Task: estimate the r2SCAN+rVV10 result for the rubidium iron selenide RbFeSe2 (C2/c, No. 15).
Answer: maximum local spin moment 3.485 Bohr magnetons
As measured, it has an ordered moment of 2.66 μB (for Fe, moment perpendicular to chain).

Q: What does PBEsol+SOC give for CsErS2 (R-3m) (+2.4% biaxial strain in the (0001) plane)?
A: The maximum local spin moment is 2.591 Bohr magnetons and the highest atom-resolved orbital moment mL in absolute value is 3.971 Bohr magnetons.

Q: What does AM05 give for the osmium aluminum chloride OsAlCl6 (R-3m, No. 166) (remark: not the ground state)?
A: The maximum local spin moment is 0.746 Bohr magnetons.

Q: What does PBEsol+U give for FeTaO4 (I-4m2) (-1.2% biaxial strain in the (001) plane)?
A: The maximum local spin moment is 4.192 Bohr magnetons.
In the lab, unstrained FeTaO4 (P42/mnm) shows an ordered moment of 2.96 μB (for Fe, 77 K).

Task: estimate the r2SCAN-L result for CaMg2VO4 (Cmmm) (remark: not the ground state).
Answer: maximum local spin moment 2.560 Bohr magnetons

Q: What does DFT-HSE06 give for wolframite-type NiMoO4 (+2% biaxial strain in the (010) plane) (remark: not the ground state)?
A: The maximum local spin moment is 1.755 Bohr magnetons, the strain-induced change in total energy is 7.329 meV per atom and the mean in-plane stress σ∥ (positive = tensile) is 5.407 GPa.
In experiments on unstrained NiMoO4 (C2/m), the ordered moment is 1.45 μB (for Ni, 1.5 K, neutron powder diffraction).

Task: estimate the r2SCAN+rVV10 result for VTe2 (P-6m2) (-1% biaxial strain in the (0001) plane).
Answer: maximum local spin moment 1.239 Bohr magnetons, strain-induced change in total energy 2.176 meV per atom and mean in-plane stress σ∥ (positive = tensile) -1.314 GPa

Task: estimate the DFT-HSE06 result for FeC2N2Se2 (C2/m) (remark: not the ground state).
Answer: maximum local spin moment 3.452 Bohr magnetons

Task: estimate the TASK result for the manganese indium gallium telluride MnInGaTe4 (I-4, No. 82) (on the lattice of MgInGaTe4).
Answer: maximum local spin moment 4.502 Bohr magnetons

Q: What does r2SCAN+rVV10 give for BaMnSO (P21/m, No. 11) (+2% biaxial strain in the (010) plane, other dimensions held)?
A: The maximum local spin moment is 3.890 Bohr magnetons, the strain-induced change in total energy is 7.906 meV per atom and the mean in-plane stress σ∥ (positive = tensile) is 3.011 GPa.

Q: What does TASK give for γ-Ni2SiO4 (-0.8% biaxial strain in the (110) plane)?
A: The maximum local spin moment is 1.679 Bohr magnetons.
As measured, unstrained Ni2SiO4 (Pnma) has an ordered moment of 2.08 μB (for Ni, 2 K, neutron powder diffraction).

Q: What does r2SCAN+rVV10 give for the barium molybdenum fluoride BaMoF6 (R-3m, No. 166)?
A: The maximum local spin moment is 1.284 Bohr magnetons.

Q: What does TM give for CrTi2SiC4 (P3m1, No. 156)?
A: The maximum local spin moment is 1.906 Bohr magnetons.

Q: What does DD-RSH-CAM give for the calcium rhenium fluoride CaReF6 (R-3m, No. 166) (on the lattice of SrReF6)?
A: The maximum local spin moment is 1.963 Bohr magnetons.

Task: estimate the DFT-r2SCAN result for the magnesium vanadium oxide Mg2VO3 (Immm, No. 71).
Answer: maximum local spin moment 2.283 Bohr magnetons

Task: estimate the DFT-r2SCAN result for defect chalcopyrite MnGa2Se4 (-1.2% biaxial strain in the (001) plane).
Answer: maximum local spin moment 4.421 Bohr magnetons, strain-induced change in total energy 1.067 meV per atom and mean in-plane stress σ∥ (positive = tensile) -0.583 GPa
In experiments on unstrained MnGa2Se4 (I-4), the ordered moment is 4.8 μB (for Mn, neutron powder diffraction at 4.2 and 3 K).

Task: estimate the r2SCAN+rVV10 result for Ba2IrNiO6 (Fm-3m).
Answer: maximum local spin moment 1.766 Bohr magnetons

Task: estimate the DFT-HSE06 result for the strontium gadolinium oxide SrGdO4 (Cm, No. 8) (on the lattice of SrLaO4).
Answer: maximum local spin moment 6.900 Bohr magnetons

Q: What does optB88-vdW give for RuNO2F6 (Cmmm) (at 6 GPa) (remark: doubtful: differences from other cells or methods may come from unequal k-meshes, smearings or other settings)?
A: The maximum local spin moment is 2.045 Bohr magnetons.

Task: estimate the HISS result for BaNi2Ge2O7 (I4/mmm, No. 139) (remark: not the ground state).
Answer: maximum local spin moment 1.755 Bohr magnetons

Q: What does DFT-HSE06 give for TiFeO3 (R3c)?
A: The maximum local spin moment is 3.590 Bohr magnetons.
As measured, TiFeO3 (R-3) has an ordered moment of 4 μB (for Fe, approximate, neutron diffraction).

Q: What does TASK give for the silver copper fluoride AgCuF6 (R-3, No. 148) (-1.2% biaxial strain in the (11-20) plane)?
A: The maximum local spin moment is 0.944 Bohr magnetons.

Task: estimate the r2SCAN+rVV10 result for chalcopyrite AgFeSe2 (I-42d, No. 122).
Answer: maximum local spin moment 3.497 Bohr magnetons

Q: What does r2SCAN+rVV10 give for the rubidium manganese chloride Rb2MnCl4 (I4/mmm, No. 139)?
A: The maximum local spin moment is 4.531 Bohr magnetons.
Experimentally, it has an ordered moment of 4.4 μB (tetragonal, for Mn, 4.2 K).